Calculated properties

1. LiYS₂ (R-3m): PET-OMAD-S (machine-learned potential) volume 19.6 Å³ per atom
2. GaAlAs₂ (R-3m): r²SCAN volume 18.7 Å³ per atom
3. Si₂CSn (Fmm2), ε_[001] = +1%, uniaxial: PBE volume 19.1 Å³ per atom
4. wurtzite AlN (P6₃mc), +1.2% isotropic strain within the (0001) plane: PET-OMAD-S (machine-learned potential) volume 10.6 Å³ per atom [expt.: unstrained AlN (P63mc): volume 10.43 Å³/atom (diffraction)]
5. TlSe-type TlInTe₂: PET-OMAD-S (machine-learned potential) volume 31.5 Å³ per atom [expt.: volume 32.38 Å³/atom (diffraction)]
6. Ca₂Pd₂Cd (Immm): PBEsol volume 22.1 Å³ per atom
7. NaN₃ (R-3m), pressurized to 6 GPa: PBEsol volume 12.3 Å³ per atom
8. TiSiC₂ (R3m): r²SCAN volume 11.7 Å³ per atom